Calculated properties

BiSBr (Pnma) | rev-vdW-DF2 | mean atomic volume: 30 Å³/atom; vs expt.: volume 26.00 Å³/atom (diffraction)
rock salt RbF (Fm-3m) | r²SCAN+rVV10 | mean atomic volume: 22 Å³/atom; vs expt.: volume 22.43 Å³/atom (diffraction)
V3RhH (Ama2) | r²SCAN+rVV10 | mean atomic volume: 11 Å³/atom
ZrO2 (Pbcn) | vdW-DF3-opt2 | mean atomic volume: 12 Å³/atom; vs expt.: ZrO2 (P21/c): volume 11.70 Å³/atom (diffraction)
RhWO4 (Cmmm) | r²SCAN+U | mean atomic volume: 11 Å³/atom
Ba2NH (R-3m) | DFT-r2SCAN | mean atomic volume: 24 Å³/atom
SrInPbH (P63mc) | DFT-r2SCAN | mean atomic volume: 27 Å³/atom
SrAgBr (P4/nmm) | vdW-DF3-opt2 | mean atomic volume: 27 Å³/atom
BaSrPt (R3m) | DFT-r2SCAN | mean atomic volume: 42 Å³/atom
HgF2 (P63mc) | r²SCAN+D4 | mean atomic volume: 14 Å³/atom; vs expt.: HgF2 (Fm-3m): volume 14.17 Å³/atom (diffraction)
Sr2Ca3Ga5Si5 (P-6m2) | r²SCAN+rVV10 | mean atomic volume: 22 Å³/atom
BiTeBr (P3m1) | vdW-DF3-opt2 | mean atomic volume: 35 Å³/atom